DFT results

With MACE-MPA-0 (machine-learned potential), we obtain for Li2ScSbS4 (C2/m) an atomic volume of 19.4 Å^3/atom.
With DFT (PBE), we obtain for BaFeO3 (Pm-3m) a density of states within about 0.2 eV of the Fermi energy of 0.228 states/eV per atom, a degree of spin polarisation around EF of -15.08 % and a maximum local spin moment of 2.811 μB.
With DFT (LDA), we obtain for β-NaFeO2-type zinc germanium nitride (+1.5% biaxial strain in the (001) plane) a reciprocal of the direction-averaged inverse hole effective mass of 0.443 m_e, an elastic strain energy of 6.373 meV/atom and a mean in-plane normal stress in the tension-positive convention of 5.949 GPa.
With PBE+SOC, we obtain for IrPt3Al4 (Pm) (remark: doubtful: it includes the strain energy of another functional's geometry) a formation energy of -0.83 eV per atom.
Calculations on Cu3GeO4 (Cm) with rev-vdW-DF2 yield a ρ of 6.064 g/cm3, an average nearest-neighbour interatomic distance of 1.935 Å, a length of lattice vector a of 5.395 Å, a lattice constant b of 3.912 Å, a lattice parameter c of 8.902 Å and a β angle of the conventional unit cell of 107.5 degrees.
With DFT (PBEsol), we obtain for rock-salt indium(III) nitride (+0.8% biaxial strain in the (001) plane) a ρ of 8.487 g/cm3, an average nearest-neighbour interatomic distance of 2.304 Å, a minimum distance from In to its nearest neighbors of 2.304 Å, a longest In–neighbour distance in the first coordination sphere of 2.339 Å and a lattice strain perpendicular to the (001) planes of -0.693 %. In experiments on unstrained InN (P63mc), the density is 6.89 g/cm³ (298 K, Archimedean displacement).
Calculations on Pt2Al9 (P21/c) (+1.5% biaxial strain in the (001) plane) with PET-OMat-S (machine-learned potential) yield an elastic strain energy of 4.603 meV/atom and a mean in-plane normal stress in the tension-positive convention of 2.866 GPa.
With DFT (PBEsol), we obtain for LaNbO4 (lanthanum niobate) (Cmmm) a calculated bandgap of 1.97 eV. Measurements on LaNbO4 (monoclinic fergusonite, C2/c) find a band gap of 4.35 eV (powder, UV-vis diffuse reflectance).